Computed values

When GaRu2Sc (Fm-3m, no. 225) (on the lattice of ScCu2Ga) is calculated with PBEsol+SOC, the computed band gap is 0.0 eV.
When GaCuSr (P4/nmm, no. 129) is calculated with MACE-MPA-0 (machine-learned potential), the elastic constant C44 is 7.35 GPa, the Poisson's ratio (Hill average) is 0.236, the longitudinal speed of sound in a polycrystal is 2.637 km/s, the transverse speed of sound in a polycrystal is 1.551 km/s and the elastic Debye temperature is 176.0 K.
We ran r2SCAN on GaLuCaSi (Amm2, no. 38) (on the lattice of CaLaGaSi) and found that its electron-phonon coupling constant λ is 0.625 and its electrons' mean free path at 300 K is 2.911 nm.
We ran r2SCAN on beta-NaFeO2-type MgSiN2 (+1.2% uniaxial strain along [100]) and found that its volume is 11 Å³/atom.
When In2Ir2B (Immm, no. 71) is calculated with HSE06, the volume is 16 Å³/atom.
We ran PET-OMat-S (machine-learned potential) on CoSn2 (I4/mcm) (+1.2% uniaxial strain along [100]) and found that its volume is 19 Å³/atom. In the lab, unstrained CoSn2 (I4/mcm) shows a volume of 18.42 Å³/atom (diffraction).
We ran HSE06 on Ag2GaInS4 (I-4) and found that its computed band gap is 1.9 eV.
We ran r2SCAN on Hf2CB (P4/nmm, no. 129) and found that its density of states within about 0.2 eV of the Fermi level is 0.319 states/eV per atom.
When InBr (Cmcm, no. 63) is calculated with DD-RSH-CAM, the computed band gap is 1.9 eV. In the lab, InBr (Cmcm) shows a band gap of 2.13 eV (single crystal, 2 K, wavelength-modulated absorption).
We ran r2SCAN on VKOBr3Cl (P1, no. 1) (+0.75% biaxial strain in the (001) plane) and found that its strain normal to the (001) plane is -0.365 %.
When TiTe2 (Pbcn, no. 60) is calculated with N12, the volume is 26 Å³/atom. When TiTe2 (P-3m1) is measured, the volume is 26.76 Å³/atom (diffraction).
We ran HSE06 on orthorhombic perovskite ZrSrO3 (Pnma, no. 62) (+1% biaxial strain in the (001) plane) and found that its computed band gap is 5.3 eV.